HfZrNbN3 [I4mm, tetragonal]
functional: DFT (PBEsol)
remark: doubtful: the average over energy may be far from the value at the Fermi level itself, and can even change the other way
near-Fermi-level density of states (DOS, window half-width ≈ 0.2 eV): 0.360 states/eV per atom

Ga5P2As2Sb [R3m, rhombohedral]
functional: DFT-LDA
volume per atom: 22.2 Å³ per atom

natrite (disodium carbonate), +3% uniaxial strain along [001]
functional: mBJ
remark: doubtful
hole effective mass (harmonic mean over directions): 4.029 m0

Pd4SiGe3 [P2_1/m, monoclinic], at 3 GPa
functional: DFT-LDA
near-Fermi-level density of states (DOS, window half-width ≈ 0.4 eV): 0.275 states/eV per atom

W2MoNbS8 [P-6m2, hexagonal]
functional: GFN1-xTB (tight binding)
near-Fermi-level density of states (DOS, window half-width ≈ 0.4 eV): 0.240 states/eV per atom
polycrystalline shear modulus in the Voigt-Reuss-Hill approximation: 27.10 GPa
Young's modulus (Voigt–Reuss–Hill average): 70.42 GPa
elastic stiffness constant C11: 167.4 GPa
elastic stiffness constant C12: 40.17 GPa
elastic stiffness constant C13: 14.04 GPa

CuGaOTe [P3m1, trigonal], at 4.5 GPa
functional: DFT (PBE)
near-Fermi-level density of states (DOS, window half-width ≈ 0.2 eV): 0.468 states/eV per atom
⟨vF⟩: 4.624 10⁵ m/s

AuCd [P-6m2, hexagonal]
functional: PBEsol+SOC
near-Fermi-level density of states (DOS, window half-width ≈ 0.2 eV): 0.330 states/eV per atom

thorium monoarsenide [Pm-3m, cubic]
functional: r2SCAN meta-GGA
calculated band-gap energy: 0.00 eV

fluorite-type nickel disilicide
functional: DFT-LDA
remark: without LO-TO splitting
maximum zone-center phonon frequency (no LO-TO splitting): 333 1/cm

LiBeSb [P63mc]
functional: PET-OMAD-S (machine-learned potential)
volume per atom: 16.5 Å³ per atom
experimental value: volume 16.78 Å³/atom (diffraction)

FePt2Li [P4/mmm, tetragonal]
functional: DFT (PBE)
remark: not the ground state; doubtful: it includes the strain energy of another functional's geometry
enthalpy of formation: -0.32 eV/atom

CuPt-ordered InGaSb2
functional: PET-MAD-S 1.6 (machine-learned potential)
volume per atom: 32.0 Å³ per atom